DFT results

MnFe₃PdNi₃ [P4mm, No. 99], -1% uniaxial strain parallel to [110]
functional: DFT (PBE)
lattice parameter a: 2.612 Å
cell parameter along the c axis: 14.31 Å
volumetric mass density: 8.590 g/cm³
average nearest-neighbor distance: 2.525 Å
shortest bond length from Pd to its first coordination sphere: 2.612 Å
longest Pd bond length in the first coordination shell: 2.746 Å

SnSiGeAs4 [P2], -1.5% biaxial strain in the (001) plane
functional: DFT (PBE)
lattice parameter a: 5.358 Å
cell length b: 11.17 Å
cell parameter along the c axis: 5.747 Å
volumetric mass density: 5.013 g/cm³
average nearest-neighbor distance: 2.468 Å
shortest bond length from Ge to its first coordination sphere: 2.488 Å

SnPtS₄ [P3m1, No. 156], -1.6% uniaxial strain parallel to [11-20]
functional: PBE+D3(BJ)
lattice parameter a: 3.603 Å
cell parameter along the c axis: 10.99 Å
volumetric mass density: 6.003 g/cm³
average nearest-neighbor distance: 2.472 Å
shortest bond length from S to its first coordination sphere: 2.390 Å
longest S bond length in the first coordination shell: 2.572 Å

CoPt₃Si₈ [Cmmm, No. 65]
functional: DFT (PBE)
lattice parameter a: 8.063 Å
cell length b: 11.49 Å
cell parameter along the c axis: 3.989 Å
volumetric mass density: 7.810 g/cm³
average nearest-neighbor distance: 2.397 Å
shortest bond length from Si to its first coordination sphere: 2.333 Å

Mg₃Se₂Te [P-3m1, No. 164]
functional: DFT (PBEsol)
lattice parameter a: 3.963 Å
cell parameter along the c axis: 9.713 Å
volumetric mass density: 4.505 g/cm³
average nearest-neighbor distance: 2.782 Å

ordered Hf₀.₅Zr₀.₅O₂ [Pc, No. 7], under biaxial strain of -0.5% in the (010) plane
functional: r2SCAN meta-GGA
lattice parameter a: 5.108 Å
cell length b: 5.225 Å
cell parameter along the c axis: 5.286 Å
volumetric mass density: 7.963 g/cm³
average nearest-neighbor distance: 2.081 Å
shortest bond length from Zr to its first coordination sphere: 2.054 Å

ordered Hg₀.₅Zn₀.₅Te [P3m1, No. 156]
functional: DFT (PBEsol)
lattice parameter a: 4.435 Å
cell parameter along the c axis: 7.326 Å
volumetric mass density: 6.936 g/cm³
average nearest-neighbor distance: 2.685 Å
shortest bond length from Hg to its first coordination sphere: 2.787 Å
longest Hg bond length in the first coordination shell: 2.795 Å

B27 TiSi
functional: DFT (PBE)
lattice parameter a: 6.535 Å
cell length b: 3.648 Å
cell parameter along the c axis: 5.007 Å
volumetric mass density: 4.226 g/cm³
average nearest-neighbor distance: 2.487 Å
experiment: a = 6.55, b = 3.64, c = 4.99 Å (published cell of synthetic TiSi, on the paper's own axes), density = 4.21 g/cm³ (X-ray)

Cs₃Cl₂Br [Immm, No. 71], -1.2% uniaxial strain parallel to [100]
functional: DFT (PBEsol)
lattice parameter a: 4.883 Å
cell length b: 7.019 Å
cell parameter along the c axis: 14.98 Å
volumetric mass density: 3.556 g/cm³
average nearest-neighbor distance: 3.451 Å
shortest bond length from Br to its first coordination sphere: 3.509 Å

Na₂VNbO₆ [Fm-3m, No. 225]
functional: DFT (PBEsol)
lattice parameter a: 7.656 Å
volumetric mass density: 4.231 g/cm³
average nearest-neighbor distance: 2.041 Å

LiBiO₃ [R-3c, No. 167]
functional: DFT (PBE)
lattice parameter a: 5.452 Å
cell parameter along the c axis: 14.46 Å
volumetric mass density: 7.067 g/cm³
average nearest-neighbor distance: 1.966 Å
shortest bond length from Bi to its first coordination sphere: 2.138 Å
longest Bi bond length in the first coordination shell: 2.138 Å

ordered Sn₀.₅Ge₀.₅N [I-42d, No. 122]
functional: r2SCAN meta-GGA
lattice parameter a: 5.520 Å
cell parameter along the c axis: 7.590 Å
volumetric mass density: 6.301 g/cm³
average nearest-neighbor distance: 2.040 Å
shortest bond length from Ge to its first coordination sphere: 1.869 Å
longest Ge bond length in the first coordination shell: 1.869 Å

LaTiO₂S [P4/mmm, No. 123], under an applied pressure of 8 GPa
functional: DFT (PBE)
lattice parameter a: 3.944 Å
cell parameter along the c axis: 4.668 Å
volumetric mass density: 5.735 g/cm³
average nearest-neighbor distance: 2.208 Å
shortest bond length from Ti to its first coordination sphere: 1.972 Å
longest Ti bond length in the first coordination shell: 1.972 Å

Pb5Sn2S5Se2 [R3m]
functional: DFT (PBE)
lattice parameter a: 4.258 Å
cell parameter along the c axis: 73.05 Å
volumetric mass density: 6.913 g/cm³
average nearest-neighbor distance: 2.998 Å
shortest bond length from S to its first coordination sphere: 2.940 Å
longest S bond length in the first coordination shell: 3.017 Å

ordered PbS₀.₂₅Se₀.₅Te₀.₂₅ [Pmmm, No. 47]
functional: DFT (PBEsol)
lattice parameter a: 4.322 Å
cell length b: 6.178 Å
cell parameter along the c axis: 8.670 Å
volumetric mass density: 8.222 g/cm³
average nearest-neighbor distance: 3.016 Å

β-quartz SiO₂, +1.5% uniaxial strain parallel to [1-100]
functional: DFT (PBEsol)
lattice parameter a: 5.141 Å
cell parameter along the c axis: 5.522 Å
volumetric mass density: 2.388 g/cm³
average nearest-neighbor distance: 1.618 Å
shortest bond length from Si to its first coordination sphere: 1.617 Å
longest Si bond length in the first coordination shell: 1.620 Å
experiment: unstrained SiO2 (β-quartz, P6222): a = 5.01, c = 5.47 Å (high-temperature phase), density = 2.533 g/cm³

LaMnSi2 [Cmcm], +3.6% biaxial strain in the (100) plane
functional: DFT (PBE)
lattice parameter a: 4.039 Å
cell length b: 18.37 Å
cell parameter along the c axis: 4.171 Å
volumetric mass density: 5.367 g/cm³
average nearest-neighbor distance: 2.602 Å
shortest bond length from Mn to its first coordination sphere: 2.401 Å
experiment: LaMnSi2 (Cmcm): a = 4.191, b = 17.68, c = 4.073 Å (293 K, diffraction, on the paper's own axes)

TiSn2S3Se3 [P3m1], -2.4% biaxial strain in the (0001) plane
functional: r2SCAN+D3(BJ)
lattice parameter a: 3.568 Å
cell parameter along the c axis: 18.35 Å
volumetric mass density: 5.075 g/cm³
average nearest-neighbor distance: 2.559 Å
shortest bond length from Ti to its first coordination sphere: 2.554 Å
longest Ti bond length in the first coordination shell: 2.555 Å

trigonal Mg₃Bi₂
functional: DFT (PBEsol)
lattice parameter a: 4.656 Å
cell parameter along the c axis: 7.327 Å
volumetric mass density: 5.925 g/cm³
average nearest-neighbor distance: 2.955 Å
experiment: a = 4.675, c = 7.416 Å (La2O3 type, low-temperature alpha form), density = 5.94 g/cm³ (hexagonal)

Ta₄SnSe₁₀ [R3m, No. 160], under biaxial strain of -1.2% in the (0001) plane
functional: PBE+D3(BJ)
lattice parameter a: 3.437 Å
cell parameter along the c axis: 94.76 Å
volumetric mass density: 8.388 g/cm³
average nearest-neighbor distance: 2.620 Å
shortest bond length from Se to its first coordination sphere: 2.596 Å
longest Se bond length in the first coordination shell: 2.709 Å

HfSnSeS3, sheet, +1% uniaxial strain along a shortest lattice vector
functional: DFT (PBEsol)
lattice parameter a: 7.325 Å
cell length b: 12.76 Å
average nearest-neighbor distance: 2.568 Å
thickness t measured between outermost atomic centres: 3.281 Å
shortest bond length from Se to its first coordination sphere: 2.666 Å
longest Se bond length in the first coordination shell: 2.713 Å

Sr₅Sb₃O₁₂ [P-1, No. 2]
functional: DFT (PBE)
lattice parameter a: 5.896 Å
cell length b: 5.987 Å
cell parameter along the c axis: 8.392 Å
volumetric mass density: 5.579 g/cm³
average nearest-neighbor distance: 2.147 Å
shortest bond length from Sr to its first coordination sphere: 2.387 Å

HfTiTaN₃ [P3m1, No. 156]
functional: DFT-LDA
lattice parameter a: 3.072 Å
cell parameter along the c axis: 7.496 Å
volumetric mass density: 12.18 g/cm³
average nearest-neighbor distance: 2.155 Å

ScCdInO₄ [R3m, No. 160], under an applied pressure of 2.5 GPa
functional: DFT (PBEsol)
lattice parameter a: 3.437 Å
cell parameter along the c axis: 27.69 Å
volumetric mass density: 5.912 g/cm³
average nearest-neighbor distance: 2.097 Å
shortest bond length from Cd to its first coordination sphere: 2.155 Å
longest Cd bond length in the first coordination shell: 2.172 Å